Compound, Symmetry, System, measured, Functional, Result
InGeSiAs, "Cc, monoclinic", -, -, r²SCAN, mass density 4.83 g/cc; cohesive energy of the solid 3.48 eV atom⁻¹
Mg8CdMo15O32, Cm, -, -, r²SCAN+U, maximum magnetic moment on an individual atom 1.74 μB; magnetization 0.03 T; energy gain of the FM state over the most stable alternative spin configuration -196 meV per magnetic atom
LaSi2, "P4_2/mmc, tetragonal", -, -, r²SCAN, lowest energy change on exchanging the positions of two dissimilar atoms 5.05 eV
Zn2Al, I4/mmm, -, -, r²SCAN, ΔE_f 0.03 eV atom⁻¹
AlFe2B2, "Pbam, orthorhombic", -, "AlFe2B2 (Cmmm): shear modulus = 107.7 GPa (298 K, mechanical resonance), Young's modulus = 264.5 GPa (298 K, mechanical resonance)", r²SCAN, modulus of rigidity 166 GPa; elastic modulus (E) 407 GPa
TiScSb, "P4/nmm, tetragonal", -, -, r²SCAN, mass density 5.66 g/cc; E_hull (compound itself excluded from the hull) -17 meV per atom; cohesive energy of the solid 4.57 eV atom⁻¹; total DOS at the Fermi energy 0.73 per eV per atom
SnSO4F2, "P2_1/c, monoclinic", -, -, r²SCAN+rVV10, calculated electronic band gap 3.43 eV
Th3Cu2S7, "P6_3, hexagonal", -, -, r²SCAN, mean atomic volume 21.0 Å³/atom
Mo2CrCuO8, "P-1, triclinic", -, -, r²SCAN+U, calculated lowest direct bandgap 2.08 eV
SnZnNi, "F-43m, cubic", -, -, r²SCAN, K_0 109 GPa
CoReHf2, "Fm-3m, cubic", (110) surface plane, -, r²SCAN, E_surf 2.57 J m-2
Ba5W4O15, P63/mmc, -, -, r²SCAN+rVV10, calculated electronic band gap 0.00 eV